Simulation summary

The (101) surface plane of Ta-W-Ru compound Ta3WRu2 (P4/mmm) (9.0 Å slab) was studied in DFT-PBEsol, where its vacuum work function equals 4.4 eV. The point defect Sb(P) in filled skutterudite Ru4YP12 (substitution level 1/24) was studied in r2SCAN+SOC (remark: doubtful: it includes the strain energy of another functional's geometry), where its energy of substitution equals 1.4 eV. Within DFT-PBEsol, the (110) surface plane of Ru-Ni-Cu compound Ru2Ni2Cu (I4/mmm) (3.7 Å slab) is found to have a density of states N(E) averaged over approximately EF ± 0.2 eV of 1.503 states/eV per atom. Within DFT-PBEsol, the lanthanum rhodium gallium germanide LaRhGa4Ge2 (P4/mmm) (remark: doubtful) is found to have a Poisson's ratio (Voigt–Reuss–Hill average) of 0.355, a polycrystalline shear wave velocity of 2.021 km s⁻¹ and a θD from the mean sound velocity of 255.3 K. Within DFT (r2SCAN), a neutral O vacancy (site 2 of 3) in KTaO3 (Cmmm) (40-atom cell) (remark: doubtful: the moment doesn't fit the electron count, so bands are partly filled on this k-mesh) is found to have a M_tot per cell of 1.25 μB and a maximum local spin moment of 0.079 μB. the mercury zinc selenide Hg3ZnSe4 (I-42m) was studied in DFT (r2SCAN), where its V/N equals 28 A^3/atom. Within PET-OMat-S (machine-learned potential), the point defect Mg(Sr) (q = 0) in strontium magnesium phosphide Sr3MgP (Pm-3m) (relative to the pure elements, supercell of 40 atoms) is found to have a formation enthalpy of 1.1 eV. a NaAsS2(001) slab (C2/c) (13.7 Å slab) was studied in hybrid DFT (HSE06), where its calculated band gap Eg equals 1.9 eV. As measured, bulk NaAsS2 (P21/c) has a band gap of 2.23 eV. Within LAK, the strontium manganese fluoride SrMn2F6 (P-31m) is found to have a maximum local spin moment of 4.607 μB. Ga4In4P3As5 (Pm) was studied in hybrid DFT (HSE06), where its calculated max. energy gap near EF equals 1.041 eV and its calculated electronic gap between occupied and empty levels equals 1.041 eV. The point defect Ga(Al) in Ba-Pd-Al compound BaPd2Al (R-3m) (substitution level 1/8) was studied in AM05 (remark: doubtful: it includes the strain energy of another functional's geometry), where its energy of substitution equals 0.0 eV. The point defect Br(Te) in zirconium telluride Zr7Te (Fm-3m) (substitution level 1/4) was studied in DFT (LDA), where its density of states N(E) averaged over approximately EF ± 0.4 eV equals 1.253 states/eV per atom.